Simulation summary

Pb2CuO2Br in R-3m was studied in MACE-MPA-0 (machine-learned potential), where its elastic tensor component C44 equals 12.27 GPa, its polycrystalline Poisson's ratio ν (Hill average) equals 0.398, its v_L (polycrystal) equals 3.185 km s⁻¹, its v_t (polycrystal) equals 1.311 km s⁻¹ and its elastic-constant Debye temperature T_D equals 154.5 K.
Within PET-OMAD-S+D3(BJ) (machine-learned potential), zinc chloride in R-3m, no. 166 is found to have an elastic tensor component C44 of 5.99 GPa and a polycrystalline Poisson's ratio ν (Hill average) of 0.295.
Within DFT-PBEsol, cubic cesium lead chloride is found to have an elastic tensor component C44 of 4.72 GPa, a polycrystalline Poisson's ratio ν (Hill average) of 0.324, a v_L (polycrystal) of 3.029 km s⁻¹, a v_t (polycrystal) of 1.548 km s⁻¹ and an elastic-constant Debye temperature T_D of 157.2 K. Experiment gives it a C44 of 5.04 GPa (by ultrasound), a Poisson's ratio of 0.373 (cubic perovskite, single crystal, 323 K, isotropic Hill average from single-crystal elastic constants, ultrasonic pulse), a longitudinal speed of sound of 2.594 km/s (cubic perovskite, 323 K, isotropic Hill average from single-crystal constants, pulse ultrasonic elastic constants), a transverse speed of sound of 1.166 km/s (cubic perovskite, 323 K, isotropic Hill average from single-crystal constants, pulse ultrasonic elastic constants) and a Debye temperature of 119 K (cubic perovskite, single crystal, 323 K, from elastic constants, isotropic Hill average from single-crystal elastic constants, ultrasonic pulse).
Sc2AlN3 in P-3m1 (on the lattice of Sc2GaN3) was studied in PET-OMat-S (machine-learned potential), where its elastic tensor component C44 equals 108.0 GPa, its polycrystalline Poisson's ratio ν (Hill average) equals 0.233, its v_L (polycrystal) equals 8.966 km s⁻¹, its v_t (polycrystal) equals 5.291 km s⁻¹ and its elastic-constant Debye temperature T_D equals 785.8 K.
TiZr2Ba3O9 in P4/mmm, no. 123 was studied in rigid-ion Morse (force field), where its elastic tensor component C44 equals 94.16 GPa, its polycrystalline Poisson's ratio ν (Hill average) equals 0.255, its v_L (polycrystal) equals 7.115 km s⁻¹, its v_t (polycrystal) equals 4.082 km s⁻¹ and its elastic-constant Debye temperature T_D equals 558.0 K.
Within DFT-PBE, ordered Cd0.5Hg0.5Se in P-4m2, no. 115 (remark: doubtful) is found to have an elastic tensor component C44 of 19.65 GPa, a polycrystalline Poisson's ratio ν (Hill average) of 0.361, a v_L (polycrystal) of 3.072 km s⁻¹, a v_t (polycrystal) of 1.432 km s⁻¹ and an elastic-constant Debye temperature T_D of 153.5 K.
In3P2Sb in P3m1 was studied in MACE-MPA-0 (machine-learned potential), where its elastic tensor component C44 equals 17.66 GPa, its polycrystalline Poisson's ratio ν (Hill average) equals 0.331, its theoretical Vickers hardness (H_v, empirical model) equals 3.074 GPa, its v_L (polycrystal) equals 4.036 km s⁻¹, its v_t (polycrystal) equals 2.030 km s⁻¹ and its elastic-constant Debye temperature T_D equals 219.1 K.
Within GFN1-xTB (tight binding), Ge3C in P63mc is found to have an elastic tensor component C44 of 36.30 GPa, a polycrystalline Poisson's ratio ν (Hill average) of 0.339, a theoretical Vickers hardness (H_v, empirical model) of 5.074 GPa, a v_L (polycrystal) of 5.183 km s⁻¹, a v_t (polycrystal) of 2.558 km s⁻¹ and an elastic-constant Debye temperature T_D of 322.8 K.
Within PET-OMAD-S (machine-learned potential), NbAs in P63/mmc is found to have an elastic tensor component C44 of 167.1 GPa, a polycrystalline Poisson's ratio ν (Hill average) of 0.256, a v_L (polycrystal) of 5.784 km s⁻¹, a v_t (polycrystal) of 3.312 km s⁻¹ and an elastic-constant Debye temperature T_D of 423.8 K. In the lab, NbAs (Weyl semimetal phase, I41md) shows a Debye temperature of 450 K (single crystal, calorimetric, thermal relaxation calorimetry).
Within SevenNet-l3i5 (machine-learned potential), TaBaPO2 in P4/mmm, no. 123 is found to have an elastic tensor component C44 of 46.18 GPa, a polycrystalline Poisson's ratio ν (Hill average) of 0.270, a v_L (polycrystal) of 5.786 km s⁻¹, a v_t (polycrystal) of 3.250 km s⁻¹ and an elastic-constant Debye temperature T_D of 417.4 K.
Within rigid-ion Morse (force field), ordered Sn0.5Si0.5O2 in P-42_1m, no. 113 is found to have an elastic tensor component C44 of 95.57 GPa, a polycrystalline Poisson's ratio ν (Hill average) of 0.290, a v_L (polycrystal) of 8.441 km s⁻¹, a v_t (polycrystal) of 4.591 km s⁻¹ and an elastic-constant Debye temperature T_D of 705.9 K.
Within MACE-MPA-0 (machine-learned potential), Pb2CuIn in P4/mmm is found to have an elastic tensor component C44 of 9.31 GPa, a polycrystalline Poisson's ratio ν (Hill average) of 0.430, a v_L (polycrystal) of 2.317 km s⁻¹, a v_t (polycrystal) of 0.814 km s⁻¹ and an elastic-constant Debye temperature T_D of 93.40 K.
Hg3SeTe2 in I-4m2 was studied in MACE-MPA-0 (machine-learned potential), where its elastic tensor component C44 equals 20.60 GPa, its polycrystalline Poisson's ratio ν (Hill average) equals 0.333, its v_L (polycrystal) equals 2.751 km s⁻¹, its v_t (polycrystal) equals 1.375 km s⁻¹ and its elastic-constant Debye temperature T_D equals 140.3 K.
VHf2N3 in P-3m1, no. 164 was studied in PET-MAD-S 1.6 (machine-learned potential), where its elastic tensor component C44 equals 181.8 GPa, its polycrystalline Poisson's ratio ν (Hill average) equals 0.261, its v_L (polycrystal) equals 6.116 km s⁻¹, its v_t (polycrystal) equals 3.479 km s⁻¹ and its elastic-constant Debye temperature T_D equals 522.9 K.
Within SevenNet-0 (machine-learned potential), ZnMgSbI in P3m1, no. 156 (remark: doubtful: it relaxed to a cell whose proportions differ from the given one's by over 8%) is found to have an elastic tensor component C44 of 8.02 GPa, a polycrystalline Poisson's ratio ν (Hill average) of 0.389, a v_L (polycrystal) of 3.289 km s⁻¹, a v_t (polycrystal) of 1.401 km s⁻¹ and an elastic-constant Debye temperature T_D of 144.3 K.
titanium disulfide in P-3m1, no. 164 (cell parameters taken from SnS2) was studied in vdW-DF-C09, where its elastic tensor component C44 equals 9.65 GPa and its polycrystalline Poisson's ratio ν (Hill average) equals -0.024.
ordered In0.5Ga0.5Te in R3m, no. 160 was studied in PBEsol+D3(BJ), where its elastic tensor component C44 equals 20.82 GPa.
B2NP in P-6m2, no. 187 was studied in SevenNet-l3i5+D3(BJ) (machine-learned potential) (remark: doubtful: it relaxed to a cell whose proportions differ from the given one's by over 8%), where its elastic tensor component C44 equals 4.43 GPa.
HfPbSi2O8 in I-4m2 was studied in MACE-MPA-0 (machine-learned potential), where its elastic tensor component C44 equals 71.35 GPa.
Within DFT (LDA), CsCl-type nickel monoaluminide is found to have an elastic tensor component C44 of 134.8 GPa. Experimentally, it has a C44 of 112.1 GPa (B2).
Al2InAs2Sb in P3m1, no. 156 was studied in DFT-PBEsol, where its elastic tensor component C44 equals 25.30 GPa, its polycrystalline Poisson's ratio ν (Hill average) equals 0.288, its theoretical Vickers hardness (H_v, empirical model) equals 4.277 GPa, its v_L (polycrystal) equals 4.546 km s⁻¹, its v_t (polycrystal) equals 2.481 km s⁻¹ and its elastic-constant Debye temperature T_D equals 276.4 K.
Within EAM (force field), Pt2CoFe in I-4m2, no. 119 is found to have an elastic tensor component C44 of 91.99 GPa, a polycrystalline Poisson's ratio ν (Hill average) of 0.384, a v_L (polycrystal) of 4.338 km s⁻¹, a v_t (polycrystal) of 1.883 km s⁻¹ and an elastic-constant Debye temperature T_D of 270.6 K.
HfMg2GeO6 in R3, no. 146 was studied in SevenNet-0 (machine-learned potential), where its elastic tensor component C44 equals 64.33 GPa, its polycrystalline Poisson's ratio ν (Hill average) equals 0.287, its v_L (polycrystal) equals 6.361 km s⁻¹, its v_t (polycrystal) equals 3.474 km s⁻¹ and its elastic-constant Debye temperature T_D equals 520.0 K.
Within SevenNet-l3i5 (machine-learned potential), Al2Ni9Ge in P4/mmm, no. 123 is found to have an elastic tensor component C44 of 104.4 GPa, a polycrystalline Poisson's ratio ν (Hill average) of 0.331, a v_L (polycrystal) of 6.052 km s⁻¹, a v_t (polycrystal) of 3.045 km s⁻¹ and an elastic-constant Debye temperature T_D of 453.3 K.